[r2SCAN+rVV10] karrooite (magnesium dititanate), copper dopant on a magnesium site (Cu_Mg), 1 out of 6: calculated largest gap near EF = 1.260 eV, calculated occupied-unoccupied gap = 1.260 eV; vs observed: undoped MgTi2O5 (pseudobrookite, Cmcm): band gap = 3.4 eV
[HISS] Al1 Ga2 N3 [#20]: calculated largest gap near EF = 4.707 eV, calculated occupied-unoccupied gap = 4.707 eV; vs observed: Al1 Ga2 N3 (alloy, P63mc): band gap = 4.09 eV (film, photoluminescence peak)
[hybrid DFT (HSE06)] Ge2 S1 Sn4 Te5 [#156], neutral tin vacancy (V_Sn) (site 2 of 4), supercell size: 36 atoms: calculated largest gap near EF = 0.557 eV, calculated occupied-unoccupied gap = 0.000 eV
[hybrid DFT (HSE06)] As1 I6 Mn1 Tl1 [#149], neutral arsenic on the iodine site (As_I), supercell size: 27 atoms (remark: doubtful): calculated largest gap near EF = 1.090 eV, calculated occupied-unoccupied gap = 1.090 eV, total magnetic moment per cell = 13 Bohr magnetons, maximum site-projected spin moment = 4.508 Bohr magnetons
[DD-r2SCANH] MnS2O6F2 [P-3], neutral O vacancy, 33-atom cell: calculated largest gap near EF = 8.966 eV, calculated occupied-unoccupied gap = 8.966 eV, total magnetic moment per cell = 15 Bohr magnetons, maximum site-projected spin moment = 4.678 Bohr magnetons
[HSEsol] Sn3Si4Ge7 [R3], C substituting for Ge (site 2 of 3), 1 in 14: calculated largest gap near EF = 0.761 eV, calculated occupied-unoccupied gap = 0.761 eV
[LAK] Ge1 Se2 Sn1 [#156]: calculated largest gap near EF = 0.384 eV, calculated occupied-unoccupied gap = 0.384 eV
[MS1] Ga4 In1 Te7 [#31], neutral tellurium vacancy (V_Te) (site 3 of 4), supercell size: 24 atoms (remark: doubtful: the moment doesn't fit the electron count, so bands are partly filled on this k-mesh): calculated largest gap near EF = 0.504 eV, calculated occupied-unoccupied gap = 0.000 eV
[r2SCAN+D3(BJ)-ATM] Al2 Ga1 N5 Sc2 [#44]: calculated largest gap near EF = 2.861 eV, calculated occupied-unoccupied gap = 2.861 eV
[hybrid DFT (HSE06)] ZnSnO3 [R32], neutral Cu interstitial, 40-atom cell (remark: doubtful): calculated largest gap near EF = 1.184 eV; vs observed: ZnSnO3 (phase not stated): band gap = 3.5 eV (1e+20 carriers per cm³)
[BLYP] rhombohedral lanthanum gallate [#167]: calculated largest gap near EF = 3.564 eV, calculated occupied-unoccupied gap = 3.564 eV; vs observed: LaGaO3 (orthorhombic perovskite, Pnma): band gap = 4.4 eV
[DFT-PBEsol] Ruddlesden-Popper Ba2ZrO4, phosphorus dopant on an oxygen site (P_O) (next to 2 Zr), 1 out of 20 (remark: doubtful: the cells may be in different spin or electronic states, so their differences needn't come from the stated change): calculated largest gap near EF = 1.733 eV, calculated occupied-unoccupied gap = 0.196 eV
[PBE0] Bi2 S1 Sb2 Te5 [#8]: calculated largest gap near EF = 1.313 eV, calculated occupied-unoccupied gap = 1.313 eV
[DD-RSH-CAM+SOC] La2 O5 Te2 Zr2 [#139], neutral oxygen vacancy (V_O) (4-fold site), supercell size: 33 atoms: calculated largest gap near EF = 1.759 eV, calculated occupied-unoccupied gap = 1.759 eV
[hybrid DFT (HSE06)] Cd5 Se6 Te2 Zn3 [#160], copper dopant on a zinc site (Cu_Zn) (site 1 of 3), 1 out of 9 (remark: doubtful): calculated largest gap near EF = 0.843 eV, total magnetic moment per cell = 0.000 Bohr magnetons, maximum site-projected spin moment = 0.000 Bohr magnetons
[hybrid DFT (HSE06)] In2AsBi [I-42d] (remark: doubtful): calculated largest gap near EF = 0.343 eV, calculated occupied-unoccupied gap = 0.343 eV
[optB88-vdW] chalcopyrite magnesium silicon arsenide, cadmium dopant on a magnesium site (Cd_Mg), 1 out of 10: calculated largest gap near EF = 1.441 eV, calculated occupied-unoccupied gap = 1.441 eV; vs observed: undoped MgSiAs2 (I-42d): band gap = 1.83 eV
[hybrid DFT (HSE06)] MgInAlSe4 [I-4], Ge substituting for Al, 1 in 8: calculated largest gap near EF = 1.749 eV, calculated occupied-unoccupied gap = 0.652 eV, total magnetic moment per cell = 1 Bohr magnetons, maximum site-projected spin moment = 0.152 Bohr magnetons
[WC] scheelite-type CaMoO4 [I41/a], Ba substituting for Ca, 1 in 8: calculated largest gap near EF = 3.364 eV, calculated occupied-unoccupied gap = 3.364 eV; vs observed: undoped CaMoO4 (tetragonal scheelite, I41/a): band gap = 3.79 eV (powder, UV-vis diffuse reflectance)
[hybrid DFT (HSE06)] Al1 In1 Te4 Zn1 [#82], gallium dopant on an aluminum site (Ga_Al), 1 out of 5: calculated largest gap near EF = 1.918 eV, calculated occupied-unoccupied gap = 1.918 eV
[DFT-PBEsol] copper zinc silicon selenide [#121]: calculated largest gap near EF = 0.380 eV, calculated occupied-unoccupied gap = 0.380 eV; vs observed: Cu2ZnSiSe4 (orthorhombic, wurtzite-derived, Pmn21): band gap = 2.2 eV
[evGW@r2SCAN] ilmenite-type zinc metagermanate [#148]: calculated largest gap near EF = 5.339 eV, calculated occupied-unoccupied gap = 5.339 eV
[CAM-B3LYP] Br6 Po1 Rb2 [#87], neutral bromine vacancy (V_Br) (3-fold site), supercell size: 36 atoms (remark: doubtful): calculated largest gap near EF = 4.381 eV
[DFT (r2SCAN)] InCrBF6 [P1], O substituting for F (site 4 of 6), 16.7% O: calculated largest gap near EF = 1.628 eV, calculated occupied-unoccupied gap = 1.628 eV
[hybrid DFT (HSE06)] trigonal lutetium trihydride: calculated largest gap near EF = 0.201 eV, calculated occupied-unoccupied gap = 0.201 eV
[rMS-RPBEl] InGa3N4 [Pmm2]: calculated largest gap near EF = 0.929 eV, calculated occupied-unoccupied gap = 0.929 eV; vs observed: InGa3N4 (alloy, P63mc): band gap = 2.55 eV (film, 105 nm, 295 K, optical transmission)
[LC-ωPBE] trigonal Se [P3121], Mg substituting for Se, 1.85% Mg: calculated largest gap near EF = 6.017 eV, calculated occupied-unoccupied gap = 6.017 eV; vs observed: undoped Se (grey (trigonal), P3121): band gap = 1.8 eV
[TASK] GeS2 [P42/nmc]: calculated largest gap near EF = 2.243 eV, calculated occupied-unoccupied gap = 2.243 eV; vs observed: GeS2 (phase not stated): band gap = 3.4 eV
[DD-RSH-CAM] K1 S3 Tl1 [#9]: calculated largest gap near EF = 1.888 eV, calculated occupied-unoccupied gap = 1.888 eV
[DFT (r2SCAN)] Mg3Zn5S7Se [P3m1]: calculated largest gap near EF = 2.341 eV, calculated occupied-unoccupied gap = 2.341 eV
[hybrid DFT (HSE06)] F6 Ga1 Li1 Rb2 [#166], aluminum dopant on a gallium site (Al_Ga) (site 2 of 2), 1 out of 4: calculated largest gap near EF = 8.708 eV, calculated occupied-unoccupied gap = 8.708 eV
[PBE0] wurtz-stannite copper zinc silicon sulfide, gallium dopant on a copper site (Ga_Cu), 25% Ga doping: calculated largest gap near EF = 2.814 eV, calculated occupied-unoccupied gap = 2.814 eV; vs observed: undoped Cu2ZnSiS4 (orthorhombic, wurtzite-derived, Pmn21): band gap = 3.25 eV